Computed values

Ni6SnSe2 (No. 119) was studied in r2SCAN+rVV10, where its formation energy from the elements equals -0.18 eV atom⁻¹. Within r2SCAN, LiRu2Si (No. 225) is found to have a formation energy from the elements of -0.34 eV atom⁻¹. NbMo2Al (No. 225) was studied in r2SCAN, where its formation energy from the elements equals -0.05 eV atom⁻¹. SrCa2Bi2 (No. 164) was studied in PBEsol, where its formation energy from the elements equals -0.91 eV atom⁻¹. Within rev-vdW-DF2, BaBiI (No. 129) is found to have a formation energy from the elements of -1.32 eV atom⁻¹. gamma-Si3N4 (Fd-3m) was studied in r2SCAN, where its formation energy from the elements equals -1.12 eV atom⁻¹. Experimentally, it has a formation enthalpy of -776 kJ/mol (powder, oxide melt drop solution calorimetry). Within r2SCAN+rVV10, LiCaScN2 (P3m1) is found to have a formation energy from the elements of -1.36 eV atom⁻¹. barium tellurite (No. 11) was studied in r2SCAN, where its formation energy from the elements equals -2.10 eV atom⁻¹. Cs2S2O6 (P63mc) was studied in r2SCAN, where its formation energy from the elements equals -1.78 eV atom⁻¹. Within r2SCAN, Ti2Ni3Pt3 (No. 194) is found to have a formation energy from the elements of -0.69 eV atom⁻¹. Zr2Rh (No. 12) was studied in r2SCAN, where its formation energy from the elements equals -0.58 eV atom⁻¹. Within PBEsol, CsRuHgAs (No. 129) is found to have a formation energy from the elements of -0.33 eV atom⁻¹. silver gallium ditelluride (No. 122) was studied in HSE06, where its formation energy from the elements equals -0.40 eV atom⁻¹. In the lab, it shows a formation enthalpy of -119.6 kJ/mol (298 K, EMF). CdAl2SiAs4 (I-42m) was studied in r2SCAN+rVV10, where its formation energy from the elements equals -0.39 eV atom⁻¹. Within r2SCAN+rVV10, zirconium chloride (No. 14) is found to have a formation energy from the elements of -2.09 eV atom⁻¹. In the lab, ZrCl4 (P2/c) shows a formation enthalpy of -230 kcal/mol (298 K). Ta2Si (I4/mcm) was studied in r2SCAN+rVV10, where its formation energy from the elements equals -0.62 eV atom⁻¹. As measured, it has a formation enthalpy of -29.3 kcal/mol (298 K). Within vdW-DF-cx, SrCaCu2O4 (Amm2) is found to have a formation energy from the elements of -1.84 eV atom⁻¹. Within r2SCAN, Ti7Rh9 (No. 35) is found to have a formation energy from the elements of -0.76 eV atom⁻¹. Within PBEsol, NaPd2Si2 (I4/mmm) is found to have a formation energy from the elements of -0.51 eV atom⁻¹. CsZnAs (No. 12) was studied in r2SCAN+rVV10, where its formation energy from the elements equals -0.56 eV atom⁻¹. Within r2SCAN, YFeCo (No. 74) is found to have a formation energy from the elements of -0.07 eV atom⁻¹. Within r2SCAN, dirhenium pentoxide (No. 191) is found to have a formation energy from the elements of -1.34 eV atom⁻¹. Within r2SCAN, ScAlBr6 (No. 5) is found to have a formation energy from the elements of -1.60 eV atom⁻¹. Within r2SCAN, Fe6SnGe (No. 123) is found to have a formation energy from the elements of 0.02 eV atom⁻¹.